DFT results

Compound	Symmetry	Case	Method	Result	expt.
MgTl$_2$SiSe$_4$	#121	+1% (001) biaxial strain	HSE06	theoretical minimum direct band gap 1.316 eV; strain energy 0.859 meV atom⁻¹; mean in-plane stress σ$_∥$ (positive = tensile) 0.500 GPa	-
Ge$_2$HfN$_4$	#160	-	HSEsol	theoretical minimum direct band gap 2.175 eV	-
Li2YRhO4	P2/m	-	HSE06	theoretical minimum direct band gap 3.076 eV	-
MgTe	F-43m	-	RS-DDH	theoretical minimum direct band gap 3.616 eV	band gap 3.5 eV (quoted in the Experimental column of Table 1)
YAgSe2	C2/m	-1% biaxial strain in the (010) plane	HSE12	theoretical minimum direct band gap 2.930 eV	-
stannite-type Cu$_2$CdGeTe$_4$	-	-1.6% uniaxial deformation along [001]	evGW@r²SCAN	theoretical minimum direct band gap 0.343 eV	-
chalcopyrite ZnSiP2	I-42d	-3% uniaxial strain along [110], other dimensions held	PBEsol	theoretical minimum direct band gap 1.041 eV	unstrained ZnSiP2 (I-42d): smallest direct gap 2.96 eV (300 K, electroreflectance)
KScSSe	#156	-	HSE06	theoretical minimum direct band gap 3.054 eV	-
ScIn$_2$GaN$_4$	#160	-	HSE06	theoretical minimum direct band gap 2.473 eV	-
LuH$_2$O$_2$Cl	#11	-	MGGAC	theoretical minimum direct band gap 5.677 eV	-
LiGaO$_2$	#122	-	HSEsol	theoretical minimum direct band gap 4.909 eV	LiGaO2 (Pna21): band gap 5.6 eV (powder, optical band gap)
PbCl$_4$	#121	external pressure of 4.5 GPa	PBEsol+D3(BJ)	theoretical minimum direct band gap 0.504 eV	-
Cs2HfBr5I	I4mm	+2% uniaxial strain along [110]	r²SCANh	theoretical minimum direct band gap 3.764 eV	-
La4Ti3O12	R-3	+0.75% biaxial strain in the (0001) plane	DD-RSH-CAM	theoretical minimum direct band gap 5.581 eV	unstrained La4Ti3O12 (R-3): band gap 3.9 eV (powder, diffuse reflectance)
MgZnPb2As4	I-4	-	HISS	theoretical minimum direct band gap 0.291 eV	-
KNbO3	P4mm	-3% uniaxial strain along [001]	DD-RSH-CAM	theoretical minimum direct band gap 4.805 eV	-